Computed values

Task: estimate the DFT (r2SCAN) result for NTaTi (space group Pmn2_1).
Answer: density ρ 10.58 g/cm^3, decomposition energy ΔEd (compound minus competing phases) 42 meV per atom, E_coh per atom 7.08 eV atom⁻¹ and total density of states (TDOS) at EF 0.28 per eV per atom

Q: What does DD-r²SCANH with spin-orbit coupling give for Ca2SnO4 (space group Pbam)?
A: The computed VBM–CBM gap is 5.74 eV.
Measurements on it find a band gap of 5.05 eV.

Task: estimate the r²SCAN+rVV10 result for AsGa3Te3 (space group Cm).
Answer: magnetization M 0.00 Bohr magnetons per atom

Task: estimate the r²SCAN+rVV10 result for the (211) face of TaW7 (space group Im-3m).
Answer: surface formation energy 4.09 J m-2

Task: estimate the DFT-PBEsol result for Cu4KSb2 (space group R-3m).
Answer: magnetization M 0.00 Bohr magnetons per atom

Q: What does DFT (r2SCAN) give for an isolated V solute atom in MoW3 (space group Fm-3m)?
A: The vanadium heat of solution is -0.54 eV, the V solution enthalpy at saturation is -0.06 eV and the volume change per V solute atom is -2.6 Å3.

Q: What does DFT (r2SCAN) give for GeO8Sn6 (space group P6_3mc)?
A: The volume is 19.3 Å³/atom.

Q: What does DFT (r2SCAN) give for Pd3Se2 (space group R32)?
A: The magnetization M is 0.00 Bohr magnetons per atom.

Task: estimate the derived from HSE06, and from the study of doping limits (r²SCAN, against HSE06's band edges) result for Ga2PSb (space group I-42d).
Answer: width of the Fermi-level window between the doping limits 2.26 eV

Q: What does EOM-CCSD give for KNaCl2 (space group R-3m)?
A: The average optical absorption energy of the F center from EOM-CCSD is 2.94 eV, the lowest F-center absorption energy (EOM-CCSD) is 2.94 eV and the F-centre absorption band splitting by equation-of-motion CCSD is 0.00 eV.

Q: What does DFT (r2SCAN) give for the (10-13) face of HoInZn (space group P6_3/mmc)?
A: The surface formation energy is 1.13 J m-2.

Task: estimate the DFT (r2SCAN) result for Mg2Ni8PdPr (space group R-3m) (remark: 4f moments left out).
Answer: magnetization M 0.27 Bohr magnetons per atom

Task: estimate the hybrid DFT (HSE06) result for O9Ti3Y2 (space group Pnma).
Answer: computed VBM–CBM gap 3.93 eV

Task: estimate the DFT-PBEsol result for orthorhombic CuSe.
Answer: bulk modulus B0 76 GPa

Task: estimate the r²SCAN+rVV10 result for AgZr2 (space group I4/mmm).
Answer: volume 21.1 Å³/atom
When it is measured, the volume is 21.08 Å³/atom (diffraction).

Q: What does band alignment (HSE06, as a correction to r²SCAN) give for the (021) surface of SmBiO4 (space group C2/c) (remark: 4f levels left out)?
A: The conduction-band discontinuity ΔEC relative to cubic SiC at the HSE06 level is -0.74 eV, the HSE06 VBO for holes coming from cubic SiC is 0.75 eV and the lower of the HSE06 electron and hole injection barriers from cubic SiC at the lowest-energy surface is -0.74 eV.

Q: What does the study of doping limits (r²SCAN, against HSE06's band edges) give for CaY2O4 (space group Pnma)?
A: The p-type doping limit above the VBM is 1.60 eV and the n-type doping limit below the conduction band minimum is 0.41 eV.

Task: estimate the DFT-PBEsol result for Cd3Cs2Te4 (space group Ibam).
Answer: Wulff-shape surface energy Σγ_hkl A_hkl/ΣA_hkl 0.22 J m-2, equilibrium crystal shape (ECS) flatness 1.4, elongation ratio of the Wulff shape 1.19, equilibrium crystal shape (ECS) sphericity Ψ 0.90 and 5 nm particle formation energy -0.621 eV atom⁻¹

Task: estimate the DFT (r2SCAN) result for AlFe3Mn4 (space group Immm).
Answer: density ρ 6.75 g/cm^3, decomposition energy ΔEd (compound minus competing phases) 42 meV per atom, E_coh per atom 3.87 eV atom⁻¹ and total density of states (TDOS) at EF 0.53 per eV per atom

Task: estimate the r²SCAN+rVV10 result for In2TaTi3 (space group P4/mmm).
Answer: density ρ 8.35 g/cm^3, decomposition energy ΔEd (compound minus competing phases) 15 meV per atom, E_coh per atom 4.93 eV atom⁻¹ and total density of states (TDOS) at EF 0.42 per eV per atom

Task: estimate the hybrid DFT (HSE06) result for Bi3Cl4O4Sm (space group Pmm2) (remark: 4f moments left out).
Answer: magnetization M 0.00 Bohr magnetons per atom

Task: estimate the HSE06+D3 result for BaS4Sn3 (space group Pm).
Answer: heat of formation -1.00 eV atom⁻¹

Task: estimate the r²SCAN+rVV10 result for Au2BaS4Sn (space group C222_1).
Answer: density ρ 6.39 g/cm^3, decomposition energy ΔEd (compound minus competing phases) -14 meV per atom and E_coh per atom 4.07 eV atom⁻¹
In experiments on it, the density is 6.34 g/cm³ (orthorhombic, calculated from lattice parameters).

Q: What does DFT (r2SCAN) give for the (10-11) surface of HfN (space group P63/mmc)?
A: The WF is 3.15 eV.
Experiment gives HfN (Fm-3m) a work function of 3.7 eV.